DFT results

## Sc₄TaN₅ in #71
r²SCAN results
shear modulus μ: 184 GPa
Young's modulus (Y): 440 GPa
negative ratio of transverse to axial strain: 0.20
mass per unit volume: 6.47 g/cm3
bulk modulus: 242 GPa
universal elastic anisotropy (AU): 0.01

## Cs₂WBr₆ (cesium hexabromotungstate(IV)) in #225
r²SCAN+U+rVV10 results
shear modulus μ: 7.0 GPa
Young's modulus (Y): 18.3 GPa
negative ratio of transverse to axial strain: 0.30
mass per unit volume: 5.07 g/cm3
bulk modulus: 15.6 GPa
universal elastic anisotropy (AU): 2.0

## LiYbW₂O₈ in #13
r²SCAN results
shear modulus μ: 44.6 GPa
Young's modulus (Y): 116 GPa
negative ratio of transverse to axial strain: 0.31
mass per unit volume: 7.83 g/cm3
bulk modulus: 96.2 GPa
universal elastic anisotropy (AU): 1.1
observed: density 7.89 g/cm³ (single crystal, X-ray density)

## Cu₂ZrTe₂Se in #12
r²SCAN results
shear modulus μ: 23.5 GPa
Young's modulus (Y): 60.3 GPa
negative ratio of transverse to axial strain: 0.28
mass per unit volume: 6.32 g/cm3
bulk modulus: 44.2 GPa
universal elastic anisotropy (AU): 0.43

## AgAuS in P21/m
r²SCAN+rVV10 results
shear modulus μ: 12.2 GPa
Young's modulus (Y): 33.3 GPa
negative ratio of transverse to axial strain: 0.37
mass per unit volume: 8.52 g/cm3
bulk modulus: 39.0 GPa
universal elastic anisotropy (AU): 7.9
observed: AgAuS (petrovskaite): density 9.44 g/cm³ (X-ray density)

## Rh₂ZnAl₈ in #12
r²SCAN results
shear modulus μ: 62.7 GPa
Young's modulus (Y): 161 GPa
negative ratio of transverse to axial strain: 0.28
mass per unit volume: 4.82 g/cm3
bulk modulus: 122 GPa
universal elastic anisotropy (AU): 0.21

## Ca₃Cu₂Zn₂P₄ in #164
r²SCAN results
shear modulus μ: 54.1 GPa
Young's modulus (Y): 132 GPa
negative ratio of transverse to axial strain: 0.22
mass per unit volume: 4.07 g/cm3
bulk modulus: 76.1 GPa
universal elastic anisotropy (AU): 0.34

## weberite Na₂NiFeF₇
r²SCAN+U results
shear modulus μ: 36.1 GPa
Young's modulus (Y): 91.6 GPa
negative ratio of transverse to axial strain: 0.27
mass per unit volume: 3.54 g/cm3
bulk modulus: 65.7 GPa
universal elastic anisotropy (AU): 0.17

## Ca₂CuNiN₂ in #47
r²SCAN results
shear modulus μ: 56.3 GPa
Young's modulus (Y): 144 GPa
negative ratio of transverse to axial strain: 0.28
mass per unit volume: 4.29 g/cm3
bulk modulus: 104 GPa
universal elastic anisotropy (AU): 1.4

## La₂Rh₇ in #166
r²SCAN results
shear modulus μ: 56.2 GPa
Young's modulus (Y): 151 GPa
negative ratio of transverse to axial strain: 0.35
mass per unit volume: 10.3 g/cm3
bulk modulus: 165 GPa
universal elastic anisotropy (AU): 0.37

## LaY4P5 in Immm
r²SCAN results
shear modulus μ: 59.4 GPa
Young's modulus (Y): 145 GPa
negative ratio of transverse to axial strain: 0.22
mass per unit volume: 4.50 g/cm3
bulk modulus: 86.2 GPa
universal elastic anisotropy (AU): 0.38

## ScPdAgGa in #216
r²SCAN results
shear modulus μ: 22.8 GPa
Young's modulus (Y): 64.3 GPa
negative ratio of transverse to axial strain: 0.41
mass per unit volume: 8.18 g/cm3
bulk modulus: 120 GPa
universal elastic anisotropy (AU): 2.6

## TmPtP in P-6m2
r²SCAN results
shear modulus μ: 50.1 GPa
Young's modulus (Y): 135 GPa
negative ratio of transverse to axial strain: 0.34
mass per unit volume: 11.9 g/cm3
bulk modulus: 134 GPa
universal elastic anisotropy (AU): 0.50

## Sc5Mg4Pt4 in I4/m
r²SCAN results
shear modulus μ: 22.3 GPa
Young's modulus (Y): 61.8 GPa
negative ratio of transverse to axial strain: 0.39
mass per unit volume: 7.26 g/cm3
bulk modulus: 91.5 GPa
universal elastic anisotropy (AU): 1.4

## C₁₀H₁₅Br₂N₃Zn in #2
r²SCAN+rVV10 results
shear modulus μ: 3.8 GPa
Young's modulus (Y): 10.3 GPa
negative ratio of transverse to axial strain: 0.34
mass per unit volume: 2.04 g/cm3
bulk modulus: 10.5 GPa
universal elastic anisotropy (AU): 2.1

## BaCu₃Si in #129
r²SCAN results
shear modulus μ: 27.5 GPa
Young's modulus (Y): 72.6 GPa
negative ratio of transverse to axial strain: 0.32
mass per unit volume: 6.22 g/cm3
bulk modulus: 66.4 GPa
universal elastic anisotropy (AU): 1.7

## GeV₄S₈ in #216
r²SCAN results
shear modulus μ: 46.1 GPa
Young's modulus (Y): 111 GPa
negative ratio of transverse to axial strain: 0.21
mass per unit volume: 3.77 g/cm3
bulk modulus: 63.7 GPa
universal elastic anisotropy (AU): 0.10
observed: density 3.932 g/cm³ (cubic, calculated from X-ray cell), bulk modulus 105 GPa (give or take 4, at room temperature, by x-ray diffraction under pressure, on a powder)

## Ca₂Cu₄ZnGe₃ in #115
r²SCAN results
shear modulus μ: 38.6 GPa
Young's modulus (Y): 101 GPa
negative ratio of transverse to axial strain: 0.31
mass per unit volume: 6.00 g/cm3
bulk modulus: 85.9 GPa
universal elastic anisotropy (AU): 0.51

## SrMgCu₂Zn₂ in #164
r²SCAN results
shear modulus μ: 29.7 GPa
Young's modulus (Y): 76.1 GPa
negative ratio of transverse to axial strain: 0.28
mass per unit volume: 5.29 g/cm3
bulk modulus: 56.7 GPa
universal elastic anisotropy (AU): 0.71

## Hf₂WSi₂ in #127
r²SCAN results
shear modulus μ: 126 GPa
Young's modulus (Y): 310 GPa
negative ratio of transverse to axial strain: 0.23
mass per unit volume: 12 g/cm3
bulk modulus: 190 GPa
universal elastic anisotropy (AU): 0.22

## La₄Al in #12
r²SCAN results
shear modulus μ: 15.5 GPa
Young's modulus (Y): 39.3 GPa
negative ratio of transverse to axial strain: 0.26
mass per unit volume: 5.87 g/cm3
bulk modulus: 27.1 GPa
universal elastic anisotropy (AU): 2.8

## Hf₄CoZn₃ in #123
r²SCAN results
shear modulus μ: 53.9 GPa
Young's modulus (Y): 142 GPa
negative ratio of transverse to axial strain: 0.32
mass per unit volume: 11.7 g/cm3
bulk modulus: 129 GPa
universal elastic anisotropy (AU): 1.4

## In₂SnBi₂ in #12
r²SCAN+rVV10 results
shear modulus μ: 7.7 GPa
Young's modulus (Y): 22.0 GPa
negative ratio of transverse to axial strain: 0.42
mass per unit volume: 8.74 g/cm3
bulk modulus: 46.2 GPa
universal elastic anisotropy (AU): 10

## Y₆Rh₅Ga in #71
r²SCAN results
shear modulus μ: 37.1 GPa
Young's modulus (Y): 99.6 GPa
negative ratio of transverse to axial strain: 0.34
mass per unit volume: 7.57 g/cm3
bulk modulus: 107 GPa
universal elastic anisotropy (AU): 0.01

## Ca₂Ir₂GaAl₃ in #8
r²SCAN results
shear modulus μ: 41.1 GPa
Young's modulus (Y): 101 GPa
negative ratio of transverse to axial strain: 0.23
mass per unit volume: 6.41 g/cm3
bulk modulus: 59.4 GPa
universal elastic anisotropy (AU): 0.81

## Fe₂NiPt in #139
r²SCAN results
shear modulus μ: 76.4 GPa
Young's modulus (Y): 203 GPa
negative ratio of transverse to axial strain: 0.33
mass per unit volume: 12 g/cm3
bulk modulus: 200 GPa
universal elastic anisotropy (AU): 1.5

## HfNb₂Mn₃ in #123
r²SCAN results
shear modulus μ: 91.3 GPa
Young's modulus (Y): 238 GPa
negative ratio of transverse to axial strain: 0.30
mass per unit volume: 10 g/cm3
bulk modulus: 201 GPa
universal elastic anisotropy (AU): 0.79

## ZrTiZnN in Cmcm
r²SCAN results
shear modulus μ: 107 GPa
Young's modulus (Y): 262 GPa
negative ratio of transverse to axial strain: 0.23
mass per unit volume: 6.51 g/cm3
bulk modulus: 160 GPa
universal elastic anisotropy (AU): 0.14

## Fe₃Rh in #123
r²SCAN results
shear modulus μ: 92.6 GPa
Young's modulus (Y): 241 GPa
negative ratio of transverse to axial strain: 0.30
mass per unit volume: 8.93 g/cm3
bulk modulus: 201 GPa
universal elastic anisotropy (AU): 0.26

## ScFeIn₅ in #123
r²SCAN results
shear modulus μ: 33.7 GPa
Young's modulus (Y): 86.8 GPa
negative ratio of transverse to axial strain: 0.29
mass per unit volume: 7.36 g/cm3
bulk modulus: 68.1 GPa
universal elastic anisotropy (AU): 0.12

## Ca₃BiP in #62
r²SCAN+rVV10 results
shear modulus μ: 22.4 GPa
Young's modulus (Y): 56.9 GPa
negative ratio of transverse to axial strain: 0.27
mass per unit volume: 3.86 g/cm3
bulk modulus: 41.3 GPa
universal elastic anisotropy (AU): 0.19

## Ca₃RhSi₃ in #63
r²SCAN results
shear modulus μ: 46.7 GPa
Young's modulus (Y): 116 GPa
negative ratio of transverse to axial strain: 0.24
mass per unit volume: 3.47 g/cm3
bulk modulus: 73.5 GPa
universal elastic anisotropy (AU): 0.37